Simulation summary

HLE16 run on triclinic Mg3Zn3S2Te4 (P1), Bi on the Mg site (Bi_{Mg}) (next to 2 S and 2 Te), sublattice concentration 1/9 finished: net spin magnetization integrated over the cell = 0.993 Bohr magnetons, largest on-site spin moment = 0.456 Bohr magnetons
r2SCAN meta-GGA run on tetragonal ordered Ta0.8Nb0.2W (P4/mmm) finished: density of states N(E) averaged over approximately EF ± 0.4 eV = 0.734 states/eV per atom
HSE06 hybrid DFT run on CrB-type SrGe, Ca on the Sr site (Ca_{Sr}), sublattice concentration 1/16 finished: substitutional energy = 0.04 eV
r2SCAN meta-GGA run on orthorhombic YNiGe2 (Cmcm), (100) surface plane, 10.1 Å thick finished: surface energy σ = 1.34 J m⁻²
r2SCAN meta-GGA run on rhombohedral TiTa3O6 (R-3), P on the O site (P_{O}) (4-fold site), sublattice concentration 1/24 (remark: doubtful: the moment doesn't fit the electron count, so bands are partly filled on this k-mesh) finished: net spin magnetization integrated over the cell = 0.778 Bohr magnetons, largest on-site spin moment = 0.058 Bohr magnetons
r2SCAN+SOC run on rhombohedral ordered Ta0.5Nb0.5 (R-3m) finished: computed Eg = 0.00 eV
DFT (PBEsol) run on rhombohedral TiTaNb2C3 (R3m) finished: bulk elastic modulus = 259 GPa
PET-OMAD-S (machine-learned potential) run on tetragonal CdHgZn2S4 (I-4) finished: S-wave velocity of the polycrystalline material = 2.119 km s⁻¹, Debye characteristic temperature from elastic data = 253.2 K
PET-MAD-S 1.6 (machine-learned potential) run on cubic NaTl2AlF6 (Fm-3m), (110) surface plane, 8.8 Å thick finished: surface energy σ = 0.43 J m⁻²
DFT (PBEsol) run on tetragonal UAs2 (P4/nmm), (100) surface plane, 3.9 Å thick finished: largest on-site spin moment = 0.000 Bohr magnetons
DFT (PBEsol) run on CaGeO3 perovskite (Pnma), (100) surface plane, 10.6 Å thick finished: ionization potential (IP) = 6.44 eV
HSE06 hybrid DFT run on monoclinic GeCu2O4 (C2/c) finished: computed largest gap near EF = 3.208 eV, computed HOMO-LUMO energy gap ΔEHL = 3.208 eV, largest on-site spin moment = 0.763 Bohr magnetons [expt.: GeCu2O4 (I41/amd): ordered moment = 0.89 μB (for Cu, 2 K, neutron powder diffraction)]